Calculated properties

## Ni2AuAl intermetallic (F-43m, #216)
MACE-MPA-0 (machine-learned potential) results
remark: without LO-TO splitting
highest Γ-point phonon frequency: 257 cm-1

## scandium nickel aluminum oxide Sc2NiAlO6 (R3, #146)
SevenNet-l3i5 (machine-learned potential) results
remark: without LO-TO splitting
highest Γ-point phonon frequency: 603 cm-1

## Fe7Pt9 intermetallic (I4/mmm, #139)
SevenNet-0 (machine-learned potential) results
remark: not the ground state; without LO-TO splitting
highest Γ-point phonon frequency: 187 cm-1

## V8W intermetallic (I4/mmm, #139)
DFT (PBEsol) results
remark: without LO-TO splitting
highest Γ-point phonon frequency: 266 cm-1

## Ni3O8 (R-3)
MACE-MPA-0 (machine-learned potential) results
remark: without LO-TO splitting
highest Γ-point phonon frequency: 951 cm-1

## GaAl4P2As3 (R3m)
SevenNet-l3i5 (machine-learned potential) results
remark: without LO-TO splitting
highest Γ-point phonon frequency: 402 cm-1

## HfTa2Co3Zn6 intermetallic (Cmm2, #35)
DFT (PBEsol) results
remark: without LO-TO splitting
highest Γ-point phonon frequency: 237 cm-1

## Rh3AgCu2Al2 intermetallic (Pmmm, #47)
DFT (PBEsol) results
remark: without LO-TO splitting
highest Γ-point phonon frequency: 363 cm-1

## sodium gold selenide NaAuSe2 (C2/m, #12)
MACE-MPA-0 (machine-learned potential) results
remark: without LO-TO splitting
highest Γ-point phonon frequency: 207 cm-1
experiment: NaAuSe2 (P21/c): highest zone-centre phonon 236 cm⁻¹ (powder, far-IR absorption)

## C5H9NO3S (P1, #1), at 4.5 GPa
r²SCAN+D3(BJ) results
remark: without LO-TO splitting
highest Γ-point phonon frequency: 3442 cm-1
experiment: C5H9NO3S (P1) at ambient pressure: highest zone-centre phonon 3390 cm⁻¹ (FTIR)

## Sc2InS (P63/mmc)
DFT (PBEsol) results
remark: without LO-TO splitting
highest Γ-point phonon frequency: 366 cm-1

## C14H14N4O4 (P-1), at 4 GPa
r²SCAN+D3(BJ) results
remark: without LO-TO splitting
highest Γ-point phonon frequency: 3262 cm-1

## aluminum zirconium oxide Al2ZrO5 (Cmcm, #63)
MACE-MPA-0 (machine-learned potential) results
remark: without LO-TO splitting
highest Γ-point phonon frequency: 816 cm-1

## MnNSSc (P4/mmm, #123)
PET-OMat-S (machine-learned potential) results
remark: without LO-TO splitting
highest Γ-point phonon frequency: 385 cm-1

## thallium indium bismuth hydride TlInBiH (P3m1, #156)
DFT-LDA results
remark: without LO-TO splitting
highest Γ-point phonon frequency: 1340 cm-1

## ScPd5Al4 intermetallic (P4/mmm, #123)
PET-OMat-S (machine-learned potential) results
remark: without LO-TO splitting
highest Γ-point phonon frequency: 305 cm-1

## Al2GeS (I-42d)
DFT (PBEsol) results
remark: without LO-TO splitting
highest Γ-point phonon frequency: 390 cm-1

## scandium indium gallium nitride Sc4InGaN2 (P-6m2, #187)
r2SCAN meta-GGA results
remark: without LO-TO splitting
highest Γ-point phonon frequency: 460 cm-1

## CdMg4O5 (I4/mmm)
SevenNet-0 (machine-learned potential) results
remark: without LO-TO splitting
highest Γ-point phonon frequency: 591 cm-1

## RhPt5Ag4 intermetallic (P4/mmm, #123)
MACE-MPA-0 (machine-learned potential) results
remark: without LO-TO splitting
highest Γ-point phonon frequency: 182 cm-1

## Lu2S2Te (Immm, #71)
PET-OMat-S (machine-learned potential) results
remark: without LO-TO splitting
highest Γ-point phonon frequency: 308 cm-1

## GeMg2O6Si (Cc, #9)
rigid-ion Morse (force field) results
remark: without LO-TO splitting
highest Γ-point phonon frequency: 1001 cm-1

## MgScZn intermetallic (P4/nmm, #129)
DFT (PBEsol) results
remark: without LO-TO splitting
highest Γ-point phonon frequency: 250 cm-1

## Ni3AuCu2Sn2 (Amm2)
SevenNet-l3i5 (machine-learned potential) results
remark: without LO-TO splitting
highest Γ-point phonon frequency: 219 cm-1

## Cs2MgSnSe4 (I-42m)
DFT (PBEsol) results
remark: without LO-TO splitting
highest Γ-point phonon frequency: 279 cm-1

## C28H24N2O4S4 (P-1, #2)
PET-MAD-S 1.6+D3(BJ) (machine-learned potential) results
remark: without LO-TO splitting
highest Γ-point phonon frequency: 3214 cm-1

## beryllium cadmium zinc sulfide Be3CdZn3S7 (R3m, #160)
PET-OMAD-S (machine-learned potential) results
remark: without LO-TO splitting
highest Γ-point phonon frequency: 625 cm-1

## bromoform (CHBr3) (P63, #173)
rVV10 results
remark: without LO-TO splitting
highest Γ-point phonon frequency: 3067 cm-1

## zirconium titanium carbide Zr2TiC2 (P4/mbm, #127)
PET-OMAD-S (machine-learned potential) results
remark: without LO-TO splitting
highest Γ-point phonon frequency: 602 cm-1

## PdAgB2F8 (P-3m1)
SevenNet-l3i5 (machine-learned potential) results
remark: without LO-TO splitting
highest Γ-point phonon frequency: 1049 cm-1

## Nb5Ru (Cmmm)
SevenNet-l3i5 (machine-learned potential) results
remark: without LO-TO splitting
highest Γ-point phonon frequency: 210 cm-1

## MgGeO2 (I4mm)
MACE-MPA-0+D3(BJ) (machine-learned potential) results
remark: without LO-TO splitting
highest Γ-point phonon frequency: 578 cm-1